DFT results

- rock-salt YbSe in Fm3̄m, no. 225: r²SCAN incompressibility 56 GPa [experiment: bulk modulus = 61 GPa]
- sphalerite-type CdTe: revPBE+D3 incompressibility 41 GPa [experiment: bulk modulus = 42.4 GPa]
- CaMgSiO₄ olivine: PBE+D3 incompressibility 106 GPa [experiment: bulk modulus = 113 GPa (olivine, single crystal, 300 K, isothermal, K' fixed at 4, natural sample with minor Fe, high-pressure X-ray diffraction)]
- cubic BaTiO₃: GGA-PBE incompressibility 163 GPa [experiment: bulk modulus = 200 GPa (cubic perovskite)]
- Be in P6₃/mmc, no. 194: GGA-PBE incompressibility 124 GPa [experiment: bulk modulus = 115.7 GPa (hexagonal, single crystal, 200 K, Reuss value from single-crystal elastic constants)]
- fcc Ag: PET-OMat, Reuss's bound at 300 K, on a structure that the potential relaxed and DFT didn't incompressibility 79 GPa [experiment: bulk modulus = 103.6 GPa (single crystal, from (C11+2C12)/3, ultrasonic)]
- tetragonal spinel Mn₃O₄: vdW-DF-cx, under hydrostatic pressure incompressibility 128 GPa [experiment: bulk modulus = 137 GPa (hausmannite, powder, isothermal, pressure derivative assumed 4, static compression)]
- YAG (Y₃Al₅O₁₂): vdW-DF2 incompressibility 162 GPa [experiment: bulk modulus = 187 GPa (garnet, single crystal, from measured elastic constants, Brillouin scattering)]
- phenakite (Be₂SiO₄): PET-OMAD, Reuss's bound at 300 K, on a structure that the potential relaxed and DFT didn't incompressibility 170 GPa [experiment: bulk modulus = 208.6 GPa (phenakite, 298 K)]
- Sr2Co2O5 in Ima2: optB86b-vdW incompressibility 109 GPa
- ceria (CeO₂) in Fm3̄m, no. 225: HSE06+D3 incompressibility 219 GPa [experiment: bulk modulus = 230 GPa (fluorite)]
- Mn₃Sn in P6₃/mmc, no. 194: rev-vdW-DF2 incompressibility 123 GPa [experiment: bulk modulus = 64.5 GPa (hexagonal kagome, antiferromagnetic, single crystal, 300 K, resonant ultrasound spectroscopy)]